Calculated properties

Measurements on undoped ZnSe (wurtzite, P63mc) find a band gap of 2.8 eV (0 K, direct).
Task: estimate the r²SCAN result for Fe substituting for Zn in wurtzite ZnSe (P63mc) (5.56% Fe).
Answer: calculated widest gap near the Fermi level 0.923 eV

Task: estimate the HSE result for the (110) surface of Nb2CrRuN2 (P4mm) (8.5 Å film).
Answer: density of states within about 0.2 eV of the Fermi level 0.464 states/eV per atom

Task: estimate the GGA-PBEsol result for Cl substituting for Se (3-fold site) in Ga5P3Se3 (Pm) (1 in 9).
Answer: substitution energy 0.77 eV

Q: What does HSE give for the (101̄0) face of BaY₃Ru (No. 194) (13.4 Å thick film)?
A: The density of states within about 0.2 eV of the Fermi level is 0.962 states/eV per atom.

Task: estimate the r²SCAN result for Cdᵢ (q = 0) in Li₂Cd₂PSb (No. 160) (simulation box of 24 atoms).
Answer: largest shift of a host atom 0.196 Å

Q: What does SevenNet-l3i5 (machine-learned potential) give for Ir(Zn) (q = 0) (next to 10 Zn) in LaIrZn₁₁ (No. 2) (supercell size: 26 atoms, reference: pure elements)?
A: The formation energy is -1.01 eV.

Task: estimate the RS-DDH result for a neutral Se vacancy (site 1 of 3) in Zn6SSe5 (Pmm2) (24-atom cell).
Answer: calculated widest gap near the Fermi level 2.104 eV and calculated gap between filled and empty levels 2.104 eV

Q: What does r2SCAN+rVV10 give for the (001) face of pseudobrookite-type FeTi₂O₅ (10.0 Å thick film)?
A: The ionization potential is 4.12 eV.

Task: estimate the optPBE-vdW result for Sr2RuAgO6 (R3).
Answer: largest spin moment on one atom 0.824 μB

Task: estimate the HSE result for Se(S) in RbKS (No. 62) (1/8 substitution).
Answer: calculated widest gap near the Fermi level 3.173 eV and calculated gap between filled and empty levels 3.173 eV

Task: estimate the GGA-PBEsol result for Mg(Au) (q = 0) in MgAu₂O₄ (No. 15) (simulation box of 28 atoms) (remark: doubtful: it relaxed to a cell whose proportions differ from the given one's by over 8%).
Answer: calculated widest gap near the Fermi level 1.684 eV and calculated gap between filled and empty levels 0.000 eV

Task: estimate the r²SCAN result for Pb substituting for Ga in CaZn2GaSi (I-4m2) (1 in 5).
Answer: density of states within about 0.4 eV of the Fermi level 0.244 states/eV per atom

Measurements on Sn3O4 (P21/c) find a band gap of 2.61 eV (nanostructure, diffuse reflectance).
Task: estimate the HSE result for Cd substituting for Sn (6-fold site) in Sn3O4 (P21/c) (1 in 12).
Answer: calculated widest gap near the Fermi level 1.627 eV and calculated gap between filled and empty levels 0.000 eV

Q: What does HSE give for the (11-20) surface of HfTaCN (R-3m) (6.3 Å film) (remark: doubtful: it includes the strain energy of another functional's geometry)?
A: The surface energy is 3.21 J/m2.

Q: What does GGA-PBEsol give for CoNiIr₂ (No. 123)?
A: The density of states within about 0.4 eV of the Fermi level is 1.468 states/eV per atom, the spin polarisation near the Fermi level is -14.78 % and the largest spin moment on one atom is 1.103 μB.

Task: estimate the GGA-PBEsol result for the (11-20) surface of LaCo2 (P6/mmm) (3.9 Å film).
Answer: mean distance to the nearest neighbour 2.382 Å, distance between the film's outermost nuclei 1.772 Å and shortest distance between two atoms 2.104 Å